Computed values

With PBE, we obtain for CsCl-type cesium auride a volume of 40.6 Å³ per atom. In experiments on it, the volume is 38.60 Å³/atom (293 K, diffraction).
Calculations on fcc cobalt with r2SCAN yield a volume of 10.8 Å³ per atom. Measurements on it find a volume of 11.13 Å³/atom (diffraction).
With rigid-ion Morse (force field), we obtain for SrFe₂TiO₆ (P4/mmm) a volume of 11.5 Å³ per atom.
Calculations on W₃MoSi₈ (P2/m) (uniaxial [001] strain of +1.6%) with PET-OMat-S (machine-learned potential) yield a volume of 13.8 Å³ per atom.
Calculations on niobium gallium carbide MAX phase with PBEsol yield a volume of 14.2 Å³ per atom.
With PET-MAD-S 1.6 (machine-learned potential), we obtain for In₂AlAs₃ (P3m1) a volume of 26.5 Å³ per atom.
With PBE+D3(BJ), we obtain for In₄Ga₂N₃As₃ (Cm) a volume of 19.9 Å³ per atom.
With PET-OMat-S (machine-learned potential), we obtain for cupric oxide (CuO) (P6₃mc) a volume of 11.5 Å³ per atom. Experiment gives CuO (C2/c) a volume of 10.11 Å³/atom (diffraction).
With EAM (force field), we obtain for Fe6Co5Pt (Pmmm) a volume of 11.4 Å³ per atom.
Calculations on Ga6InAlN8 (P-42m) with PET-OMAD-S (machine-learned potential) yield a volume of 11.7 Å³ per atom.
With LAK, we obtain for rock-salt gallium nitride (Fm3̄m) a volume of 9.6 Å³ per atom. Experiment gives GaN (P63mc) a volume of 11.52 Å³/atom (diffraction).
Calculations on Cd₄S₃Se (P3m1) with Stillinger-Weber (force field) yield a volume of 25.5 Å³ per atom.
With MACE-MPA-0 (machine-learned potential), we obtain for CsPbI₂Br (Pmmm) (initialized in the P21/m phase) a volume of 47.4 Å³ per atom. Experiment gives CsPbI2Br (P21/m) a volume of 48.16 Å³/atom (295 K, diffraction).
Calculations on Pb₃Si₅C₄ (P3m1) (under 12 GPa) with SevenNet-l3i5 (machine-learned potential) yield a volume of 15.6 Å³ per atom.
Calculations on CoNi2B3 (Amm2) with PBEsol yield a volume of 7.7 Å³ per atom.
With PET-OMAD-S+D3(BJ) (machine-learned potential), we obtain for niobium oxytrichloride (NbOCl₃) (P4₂/mnm) (under 3 GPa) a volume of 19.2 Å³ per atom. When NbOCl3 (P42/mnm) at ambient pressure is measured, the volume is 23.40 Å³/atom (diffraction).
With PBE, we obtain for SiSn (R-3m) a volume of 27.8 Å³ per atom.
With PBEsol, we obtain for chromium dihydride (CrH₂) (I4/mmm) a volume of 5.7 Å³ per atom.
Calculations on rutile hafnium oxide (P4₂/mnm) (+1.2% biaxial strain parallel to (001)) with MACE-MPA-0 (machine-learned potential) yield a volume of 12.9 Å³ per atom. Measurements on unstrained HfO2 (P21/c) find a volume of 11.53 Å³/atom (diffraction).
With rigid-ion Morse (force field), we obtain for Ba2SrTi3O9 (P4mm) (+2.4% biaxial strain in the (001) plane) a volume of 12.9 Å³ per atom.
With PBE, we obtain for YInB₂N₄ (Cm) (under 10 GPa) a volume of 10.3 Å³ per atom.
With PBE+D3(BJ), we obtain for Al₈Te₂Se₃S₃ (P3m1) a volume of 24.7 Å³ per atom.
Calculations on Be₈Mn₄Pd (I4/mmm) with PBE yield a volume of 10.2 Å³ per atom.
Calculations on indium monotelluride (InTe) (R3m) with MACE-MPA-0+D3(BJ) (machine-learned potential) yield a volume of 35.2 Å³ per atom. When InTe (Fm-3m) is measured, the volume is 29.22 Å³/atom (diffraction).
With PET-OMAD-S (machine-learned potential), we obtain for HfAu₂ (I4/mmm) a volume of 17.9 Å³ per atom.
Calculations on GeSi3O8 (Cmmm) (+2.4% biaxial strain in the (001) plane) with PBEsol yield a volume of 8.5 Å³ per atom.
With LDA, we obtain for NiCu₇ (C2/m) (-1.2% biaxial strain parallel to (001)) a volume of 10.5 Å³ per atom.
Calculations on Zn₄S₃Se (P3m1) (+1% biaxial strain parallel to (0001)) with AM05 yield a volume of 20.8 Å³ per atom.
With PBEsol, we obtain for CdSnSb₂ (R3m) (uniaxial [11̄00] strain of +1.5%) a volume of 34.5 Å³ per atom.
Calculations on copper indium oxide (CuInO₂) (P3m1) (under 4 GPa) with PET-MAD-S 1.6 (machine-learned potential) yield a volume of 13.2 Å³ per atom. Experimentally, CuInO2 (R-3m) at ambient pressure has a volume of 13.60 Å³/atom (diffraction).
With PBE, we obtain for SbTe₄ (P4/mcc) a volume of 33.7 Å³ per atom.
Calculations on GaScBAs3 (P63mc) with PBE+D3(BJ) yield a volume of 16.8 Å³ per atom.